HSE gives La2AlGa (Pm) an average volume per atom of 29.1 Å³/atom.

r²SCAN predicts that Au$_{2}$SbAsS$_{4}$ (P1, #1) has an average volume per atom of 26.4 Å³/atom.

GGA-PBEsol predicts that ZrNbSn (I4/mmm, #139) has an average volume per atom of 20.6 Å³/atom.

HSE predicts that PtGe (platinum monogermanide) (P3m1, #156) has an average volume per atom of 18.6 Å³/atom. In the lab, PtGe (Pnma) shows a volume of 16.14 Å³/atom (diffraction).